DFT results

Calculations on fluorite-type SrCl2 [Fm-3m] with rev-vdW-DF2 yield an elastic modulus C33 of 73.0 GPa, an elastic modulus C44 of 9.4 GPa and an elastic modulus C66 of 9.4 GPa. As measured, it has a C44 of 9.45 GPa (fluorite, single crystal, 300 K, ultrasonic).
With r2SCAN0, we obtain for AlB2-type titanium diboride [P6/mmm] an elastic modulus C33 of 506 GPa, an elastic modulus C44 of 287 GPa and an elastic modulus C66 of 319 GPa. When it is measured, the C33 is 458.1 GPa (single crystal, 300 K), the C44 is 260 GPa (single crystal, dynamic resonance) and the C66 is 299 GPa (single crystal, 300 K, rectangular parallelepiped resonance).
With r²SCAN, we obtain for perovskite potassium trifluoronickelate [Pm-3m] an elastic modulus C33 of 164 GPa, an elastic modulus C44 of 38.5 GPa and an elastic modulus C66 of 38.5 GPa.
Calculations on AlCTa2 MAX phase with SCAN yield an elastic modulus C33 of 342 GPa, an elastic modulus C44 of 160 GPa and an elastic modulus C66 of 113 GPa.
Calculations on tetragonal dilithium tetraborate [I4_1cd] with r2SCAN+D4 yield an elastic modulus C33 of 48.0 GPa, an elastic modulus C44 of 58.1 GPa and an elastic modulus C66 of 57.6 GPa. As measured, it has a C33 of 54.7 GPa (single crystal, 298 K, plate resonance), a C44 of 57.4 GPa and a C66 of 48.2 GPa (single crystal, 298 K, plate resonance).
With optB86b-vdW, we obtain for zinc-blende CdSe [F-43m] an elastic modulus C33 of 59.1 GPa, an elastic modulus C44 of 20.6 GPa and an elastic modulus C66 of 20.6 GPa.
Calculations on hexagonal lanthanum(III) oxide with rev-vdW-DF2 yield an elastic modulus C33 of 131 GPa, an elastic modulus C44 of 63.8 GPa and an elastic modulus C66 of 41.4 GPa.
With revTPSS, we obtain for hcp thulium an elastic modulus C33 of 97.6 GPa, an elastic modulus C44 of 32.1 GPa and an elastic modulus C66 of 32.6 GPa. Measurements on it find a C33 of 81.5 GPa (ultrasonic velocities at room temperature) and a C44 of 28.2 GPa (ultrasonic velocities at room temperature).